Calculated properties

Task: estimate the PET-OMat-S (machine-learned potential) result for CuGaHg2SSeTe2 in P1.
Answer: cell volume per atom 28.3 Å^3/atom

Q: What does Hartree-Fock give for TiIrZnAl in F-43m (-2% uniaxial strain along [111])?
A: The calculated band gap E<sub>g</sub> is 5.27 eV.

Task: estimate the HSE06 result for GaPbTi<sub>2</sub>Zr<sub>2</sub> in No. 107.
Answer: cell volume per atom 20.1 Å^3/atom

Task: estimate the EAM (force field) result for ZrTa2Al4 in I4/mmm.
Answer: B<sub>0</sub> 119 GPa

Q: What does PET-OMAD-S (machine-learned potential) give for Ir2Si in Fm-3m?
A: The formation energy from the elements is -0.51 eV atom⁻¹.

Task: estimate the HSE06 result for PbGeSi in C2/m.
Answer: calculated band gap E<sub>g</sub> 0.00 eV

Q: What does SevenNet-l3i5 (machine-learned potential) give for Ga<sub>2</sub>ZnZr in No. 123?
A: The cell volume per atom is 17.0 Å^3/atom.

Q: What does PET-OMat-S (machine-learned potential) give for AlCo<sub>6</sub>In<sub>2</sub>Zr<sub>3</sub> in No. 71?
A: The transverse elastic wave velocity in the polycrystal is 3.052 km s⁻¹ and the elastic Debye temperature θ<sub>D</sub> is 410.5 K.

Q: What does HSE06+BSE give for GeS<sub>2</sub> (germanium(IV) sulfide) in No. 33?
A: The lowest direct exciton binding energy is 0.465 eV, the spectral position of the lowest-energy bright exciton is 3.071 eV and the refractive index at 589 nm including excitonic effects is 2.635.
As measured, GeS2 (amorphous) has a refractive index of 2.2 (at 589 nm).

Task: estimate the LDA result for CaSn<sub>2</sub> in No. 164 (+4.5% axial strain in the [11-20] direction).
Answer: strain energy per atom 4.825 meV per atom and uniaxial stress (tension positive) 1.113 GPa

Task: estimate the vdW-DF-cx result for Zn5SSe4 in I-4.
Answer: calculated band gap E<sub>g</sub> 1.61 eV
In the lab, ZnS0.2Se0.8 (P63mc) shows a band gap of 2.84 eV (nanostructure, UV-vis absorption edge).

Task: estimate the mTASK result for rock salt lead(II) selenide in No. 225.
Answer: calculated band gap E<sub>g</sub> 1.48 eV
When it is measured, the band gap is 0.28 eV (300 K, direct).

Task: estimate the PBEsol result for GeSiSn<sub>2</sub> in No. 25.
Answer: lowest optical phonon frequency at Γ (imaginary shown as negative) 48.36 1/cm

Task: estimate the r2SCAN result for hexagonal hafnium diboride (remark: doubtful: two programs disagree under PBEsol).
Answer: phonon resistivity ρ<sub>ph</sub> parallel to c at T = 300 K 5.696 micro-ohm cm
In the lab, HfB2 (P6/mmm) shows a resistivity of 11 μΩ cm.

Task: estimate the r2SCAN+rVV10 result for In<sub>3</sub>IrLa<sub>4</sub> in No. 25.
Answer: formation energy from the elements -0.61 eV atom⁻¹

Q: What does HSE06 give for VCuAs in P4/nmm?
A: The cell volume per atom is 14.1 Å^3/atom.

Q: What does HSE06 give for Al<sub>3</sub>As<sub>6</sub>GaIn<sub>2</sub> in No. 115?
A: The calculated smallest valence-to-conduction band gap at the same k-point is 1.611 eV.

Q: What does HISS give for Hf2Cr3Mn in R-3m (remark: without LO-TO splitting)?
A: The maximum zone-center phonon frequency (no LO-TO splitting) is 352 1/cm.

Q: What does r2SCAN give for AuBiSr in No. 36?
A: The unit cell dimension a is 4.851 Å, the unit-cell parameter b is 8.396 Å, the cell length c is 8.813 Å, the crystallographic density D<sub>x</sub> is 9.133 g/cm3, the ⟨d<sub>NN</sub>⟩ is 3.027 Å and the Au–neighbour distance averaged over the 3 closest atoms is 2.809 Å.

Q: What does MS-B86bl give for ZrPd in P4/nmm?
A: The formation energy from the elements is -0.63 eV atom⁻¹.
Measurements on ZrPd (Cm) find a formation enthalpy of -122.6 kJ/mol (high-temperature mixing calorimetry at 1400 K).

Task: estimate the PBEsol result for GeHfO3 in P21/m.
Answer: isotropic shear modulus μ (Hill approximation) 50.37 GPa, E<sub>VRH</sub> 128.3 GPa, VRH Poisson's ratio 0.274, v<sub>L</sub> (polycrystal) 4.663 km s⁻¹ and transverse elastic wave velocity in the polycrystal 2.604 km s⁻¹

Task: estimate the LDA result for CuAu-I ordered As<sub>2</sub>GaIn (+3% axial strain in the [001] direction).
Answer: calculated band gap E<sub>g</sub> 0.00 eV
Measurements on unstrained Ga0.5In0.5As (alloy, F-43m) find a band gap of 0.75 eV.

Q: What does r2SCAN give for ZnSe (zinc(II) selenide) in No. 136?
A: The static dielectric constant ε<sub>0</sub> is 8.9.
Experiment gives ZnSe (zincblende, F-43m) a static permittivity of 9.2.

Task: estimate the HSE06 result for AlGeTa in No. 129 (remark: doubtful: it includes the strain energy of another functional's geometry).
Answer: formation energy from the elements -0.25 eV atom⁻¹

Task: estimate the HSE06 result for CuSiSn<sub>2</sub>Sr in No. 107.
Answer: cell volume per atom 23.2 Å^3/atom

Task: estimate the LDA result for S<sub>5</sub>TeTiV<sub>2</sub> in No. 156.
Answer: total magnetic moment per atom 0.15 μB per atom

Q: What does rSCAN give for SrSnN2 in I-42d?
A: The cell volume per atom is 17.0 Å^3/atom.

Task: estimate the PBEsol result for Nb<sub>2</sub>S<sub>6</sub>Sr in No. 12 (remark: without LO-TO splitting).
Answer: maximum zone-center phonon frequency (no LO-TO splitting) 439 1/cm

Task: estimate the HSE06 result for Al<sub>2</sub>RhRu<sub>2</sub>Ti in No. 65 ([010] axis strained by +2.4%, remaining dimensions unchanged) (remark: without LO-TO splitting).
Answer: maximum zone-center phonon frequency (no LO-TO splitting) 329 1/cm

Q: What does r2SCAN+D3(BJ) give for H<sub>2</sub>IK in No. 59 (remark: doubtful)?
A: The calculated smallest valence-to-conduction band gap at the same k-point is 5.092 eV.

Task: estimate the LDA result for Cu<sub>3</sub>Rh in No. 47.
Answer: average DOS within approximately ±0.2 eV of the Fermi level 0.853 states/eV per atom and average Fermi velocity 3.416 10⁵ m/s

Q: What does MACE-MPA-0 (machine-learned potential) give for Au<sub>4</sub>InPbTi<sub>6</sub> in No. 139?
A: The transverse elastic wave velocity in the polycrystal is 1.941 km s⁻¹ and the elastic Debye temperature θ<sub>D</sub> is 246.8 K.